First-principles data

Compound, Space group, System, Functional, Remark, Result, experimental value
Mn2Mo3O8, P63mc, -, revTPSS, -, formation energy per atom -1.79 eV per atom, -
V₂ZnBa₂O₈, "P2₁/c, #14", r2SCAN-optimized structure, r²SCANh, -, calculated energy band gap 4.81 eV, -
Rh₂Si, "Pnma, #62", -, hybrid DFT (HSE06), -, net magnetic moment μ 0.00 μB/atom, -
monoclinic CrS, -, -, PBE+D3, D3 may have made this false, lattice parameter a 3.717 Å; lattice parameter b 5.712 Å; cell parameter along the c axis 6.093 Å; unit-cell angle β 100.50 deg, -
Cd₂SiO₄, "Fddd, #70", -, optB88-vdW, -, bulk modulus B 120 GPa, "bulk modulus = 119.5 GPa (thenardite structure, high-pressure structure refinement)"
calcite (CaCO₃), -, -, revPBE, -, low-frequency dielectric constant 8.8, "static permittivity = 8 (calcite, 300 K)"
orthorhombic Cr₃C₂, -, -, r²SCAN+D4, -, rigidity modulus μ of the isotropic aggregate 170 GPa; aggregate Young's modulus 413 GPa; isotropic Poisson ratio ν 0.215; elastic tensor component C11 357 GPa; elastic tensor component C12 148 GPa; elastic tensor component C13 152 GPa, "shear modulus = 182 GPa (polycrystal, ultrasonic interferometry), Young's modulus = 370 GPa (orthorhombic), Poisson's ratio = 0.22 (orthorhombic)"
double perovskite NbAlCa₂O₆, -, -, DFT (LDA), "of the electrons alone, at long wavelengths", optical refractive index 2.15; optical anisotropy Δn 0.0220, -
Pb2Nb2O3(SeO3)4, C2/c, -, vdW-DF3-opt2, -, calculated energy band gap 2.67 eV, Pb2Nb2O3(SeO3)4 (monoclinic): band gap = 3.15 eV
GaZrPd₂, "Fm-3m, #225", -, revTPSS, -, formation energy per atom -0.76 eV per atom, -
rock-salt SrTe, -, -, revPBE, -, formation energy per atom -1.74 eV per atom, -
cubic FeNaCs₂Cl₆, -, cell and atomic positions from r²SCAN+U+rVV10, r²SCANh, -, calculated energy band gap 2.76 eV, "optical gap = 2.1 eV (roughly, at room temperature, by optical absorption and photoluminescence, on a single crystal)"